Calculated properties

Crystal; Space group; Case; Method; Remark; Result; experiment
L12 PuPd3; -; (111) surface plane, 9.3 Å thin film; GGA-PBEsol; -; surface energy per unit area 1.56 J/m^2; -
TaNi2Te3; -; Pd dopant on a Ni site (Pd_Ni) (9-fold site) in a sheet, 1 out of 12; HSE; doubtful: the result may have an error that comes from the set-up or the analysis; workfunction 4.82 eV; -
tetragonal CsRbOsO4; I-4, tetragonal; Ba dopant on a Rb site (Ba_Rb), 1 out of 4; r²SCAN; -; "a-axis length 6.624 Å; c-axis lattice parameter 8.314 Å; doped-site bond distance d_avg, averaged over the 4 nearest neighbours 2.590 Å; volumetric strain based on volume per atom -3.079 %"; -
monoclinic InGa4Al2N7; Cm, monoclinic; neutral N vacancy (V_N) (site 3 of 7), supercell size: 42 atoms, reference: pure elements; r²SCAN; -; E_f 3.54 eV; -
orthorhombic CaLu2O4; Cmcm, orthorhombic; -; vdW-DF-C09; -; calculated VBM–CBM gap 2.83 eV; -
cubic WAl12; Im-3, cubic; Zr dopant on an Al site (Zr_Al), 1 out of 24; HSE; -; D(E) averaged from about 0.4 eV below to about 0.4 eV above EF 0.303 states/eV per atom; -
rhombohedral GeSi6C; R3m, rhombohedral; (11-20) surface plane, 5.5 Å thin film; DFT-LDA; doubtful; D(E) averaged from about 0.2 eV below to about 0.2 eV above EF 0.288 states/eV per atom; -
cubic SrTl3; Pm-3m, cubic; (111) surface plane, 11.3 Å thin film; HSE; -; calculated VBM–CBM gap 0.00 eV; -
monoclinic ZrO2; -; Ru dopant on a Zr site (Ru_Zr), doped with 25% ruthenium; HSE; -; "calculated largest Eg near the Fermi energy 1.728 eV; calculated gap between the highest occupied and lowest unoccupied levels 1.728 eV; total spin moment ms of the cell 2 μ_B; maximum site-projected spin moment 1.298 μ_B"; undoped ZrO2 (P21/c): band gap = 5.5 eV
orthorhombic TiRu6Al5; Cmmm, orthorhombic; (010) surface plane, 12.7 Å thin film; r²SCAN; -; surface energy per unit area 2.42 J/m^2; -
CoPt2Cu; -; slab cut parallel to the (110) plane, roughly 8 Å in thickness, outermost Co sites occupied by Al; DFT-LDA; -; magnetic moment per atom 0.30 μ_B/atom; -
trigonal W4Se5Te3; P3m1, trigonal; -; r²SCAN+D3(BJ); -; "a-axis length 3.384 Å; c-axis lattice parameter 26.95 Å"; -